Calculated properties

When Ti3Mn5Al (space group C2/m, #12) is calculated with DFT (r2SCAN), the bulk modulus is 62 GPa.
When Ba3YInSb4 (space group Pna21, #33) is calculated with DFT (r2SCAN), the calculated density is 5.20 g/cm^3, the decomposition energy ΔEd (compound minus competing phases) is 70 meV/atom and the cohesion energy is 3.65 eV/atom.
When W4CrFePtCu (space group P4/nmm) is calculated with DFT (r2SCAN) (remark: the magnetic order is undecided), the site magnetic moment (max.) is 3.14 Bohr magnetons, the volume magnetization μ0M is 0.26 T, the abs(P(EF)) is 5 % and the energy by which FM order is favored over the best competing order is -208.2 meV per magnetic atom.
We ran r²SCAN+rVV10 on NbCo2As3 (space group P-6m2, #187) (no spin) and found that its calculated density is 8.18 g/cm^3, its cohesion energy is 4.72 eV/atom and its D(EF) is 0.422 per eV per atom.
When GeO2 (space group I4/m, #87) is calculated with DFT (r2SCAN), the electronic contribution to the dielectric constant from r2SCAN is 3.35. In the lab, GeO2 (P42/mnm) shows an electronic permittivity of 4.1 (in the basal plane).
When Cr2TiGeSe6 (space group Fdd2, #43) is calculated with DFT (r2SCAN), the mean atomic volume is 22.0 Å^3/atom.
When Ti2ReIr (space group P4/mmm, #123) is calculated with r²SCAN+DMFT at 600 K with a fixed double counting, paramagnetic, the PM-state E_gap (DMFT) is 0.0 eV, the mass renormalisation factor within DMFT is 1.05, the Sommerfeld coefficient γ per formula unit from DMFT is 1.8 mJ/(mol K²), the highest DMFT-calculated instantaneous local moment along the quantization axis is 1.54 Bohr magnetons and the largest screened local moment along one axis from paramagnetic DMFT is 0.03 Bohr magnetons.
When PbPd2TiO5 (space group Pmma, #51) is calculated with DFT (r2SCAN), the theoretical band gap is 0.47 eV.
We ran r²SCAN+U on Co2MnO3 (space group Cmc21, #36) and found that its calculated density is 4.94 g/cm^3.
When Ta(BF4)F4 (space group I-42m, #121) is calculated with r²SCAN+rVV10, the heat of formation is -3.19 eV/atom.
When Cr2VTe3 (space group P63/mcm, #193) is calculated with r²SCAN+rVV10, the mean atomic volume is 23.1 Å^3/atom.
We ran r²SCAN+rVV10 on CuCoIn2Se5 (space group P-1, #2) and found that its mean atomic volume is 23.4 Å^3/atom.
When Cu2MoO5 (space group C2/m) is calculated with r²SCAN+U, by a search for non-collinear orders, the net magnetisation with non-collinear spins allowed is 0.00 μB per formula unit.
We ran PBEsol+DMFT at 600 K with a fixed double counting on Sc3VO (space group P4/mmm, #123) and found that its percentage of magnetic-ion-derived states at the poorer edge of the DMFT gap Eg, reported as 0 if Eg is zero or set by a wide band is 0.00 %.
We ran DFT (r2SCAN) on La3Co8Tl2 (space group P-3m1, #164) (remark: the magnetic order is undecided) and found that its magnetization M is 0.85 μ_B/atom.
We ran DFT (r2SCAN) on the NbVAsP(102) surface (space group P21/m, #11) and found that its WF is 4.02 eV.